First-principles data

TPSS run on Fe₂P₂O₇ [C2/m], uniaxially strained by +1% along [010], zero transverse strain finished: highest spin magnetic moment among all atomic sites = 3.628 μ_B
GW (G₀W₀@r2SCAN) run on ordered SnSe₀.₅Te₀.₅, sheet, strained -2.4% along both in-plane axes finished: calculated band gap Eg = 0.4 eV
HSE06 run on Hf3ZrNi4Ga2Sb2 [C2], +1.2% uniaxial strain along [001] finished: calculated band gap Eg = 0.6 eV
PBEsol run on PdS [P6₃/mmc], (0001) in-plane biaxial strain of +2%, no out-of-plane cell relaxation (remark: doubtful) finished: average Fermi velocity = 3.594 10⁵ m/s
r2SCAN+D3(BJ) run on C₃₆H₃₀Te₆ [P-1] finished: calculated band gap Eg = 1.1 eV
SOGGA11 run on GaZnCu₆ [P-6m2] finished: density of electronic states g(E) within roughly 0.2 eV on either side of the Fermi level = 0.348 states/eV per atom
HSE06 run on Cr6InP [Pm-3] (remark: without LO-TO splitting) finished: highest-frequency Γ mode without LO–TO splitting = 366 cm-1
SevenNet-l3i5 (machine-learned potential) run on Lu₂CN₂O₂ [P-3m1] (remark: without LO-TO splitting) finished: highest-frequency Γ mode without LO–TO splitting = 2204 cm-1
GFN1-xTB (tight binding) run on ramsdellite TiO₂ finished: volume = 10 Å^3/atom [experiment: volume = 11.43 Å³/atom (diffraction)]
r²SCAN run on AuCr₂Se₄ [Fd-3m] finished: volume = 21 Å^3/atom
rVV10 run on C₈H₂F₄O₄ [C2/m] finished: average first-shell bond length around the F site = 1.355 Å
MACE-MPA-0 (machine-learned potential) run on CaBeTe₂ [I-42d] finished: lowest zone-centre optic mode frequency (negative when imaginary) = 41.05 cm-1